DFT results

| formula | symmetry | case | theory | computed lowest direct bandgap [eV] | measured |
|---|---|---|---|---|---|
| wurtzite AlN | - | shear strain of +2.25% between the [0001] and [1-100] directions | AM05 | 4.209 | unstrained AlN (wurtzite, P63mc): band gap = 6.2 eV (300 K, direct) |
| CdHgSSe | P3m1 | - | PBEsol0 | 1.172 | - |
| yttrium scandium gallium nitride (YScGa2N4) | R-3m | cell parameters taken from YScIn2N4 | rVV10 | 1.315 | - |
| BaTiO2S | Pm | -2.4% strain along [010], no Poisson relaxation | DFT (LDA) | 1.581 | - |
| beta-Si3N4 | - | initialized in the P63 phase | RPBE+D3 | 4.594 | Si3N4 (c (cubic), Fd-3m): band gap = 4.8 eV |
| indium gallium sulfide (InGaS2) | P-6m2 | -2.4% uniaxial strain parallel to [0001] | HSE06@PBE | 1.600 | - |
| potassium mercury oxide (K2HgO2) | I4/mmm | +1% uniaxial strain parallel to [110] | DFT (r2SCAN) | 2.584 | - |
| scandium indium nitride (Sc3In2N5) | R-3m | (0001) biaxial strain, ε = +2.4% | DFT-PBE | 2.029 | - |
| Cd4SSeTe2 | P3m1 | +0.75% biaxial strain in the (0001) plane | DFT (r2SCAN) | 0.625 | - |
| ZrSSe | - | free-standing 2D crystal | HSE06@PBE | 2.387 | - |
| calcium strontium hafnium oxide (CaSrHf2O6) | Pmm2 | - | rev-vdW-DF2 | 4.083 | - |
| C2SiN4 | Pm | - | B3LYP | 4.537 | - |
| Al2AsSb | R3m | -0.8% biaxial strain in the (0001) plane | HSE06@PBE | 1.006 | - |
| cesium rubidium platinum iodide (CsRbPtI6) | F-43m | -2.4% biaxial strain parallel to (111), zero out-of-plane strain | HSE06@PBE | 1.086 | - |
| hexagonal diamond Si | P63/mmc | - | SCC-DFTB (tight binding) | 1.256 | Si (Fd-3m): smallest direct gap = 3.5 eV (single crystal, approximate) |
| rock-salt RbBr | Fm-3m | at 1 GPa | DFT (LDA) | 3.976 | RbBr (Fm-3m) at ambient pressure: band gap = 7.2 eV |
| magnesium zinc oxide (Mg7ZnO8) | P2/m | shear strain of +1.2% between the [100] and [010] directions | DFT-PBEsol | 3.742 | - |
| TiSiO4 | Cmmm | - | PBE0 | 3.469 | - |
| Ge3SSeTe | P3m1 | - | DFT (LDA) | 0.628 | - |
| scandium gallium aluminum oxide (Sc2GaAlO6) | R3 | - | DFT-PBEsol | 4.765 | - |
| Ga3PAs2 | Pmm2 | +2% biaxial strain in the (100) plane | DFT (LDA) | 0.351 | - |
| magnesium zinc tungsten nitride (Mg3Zn3W2N8) | Pm | - | mBJ | 3.912 | - |
| In2PAs | P3m1 | - | hybrid DFT (HSE06) | 0.627 | - |
| cadmium zinc sulfide (CdZnS2) | Pmc21 | - | DFT-PBE | 1.428 | - |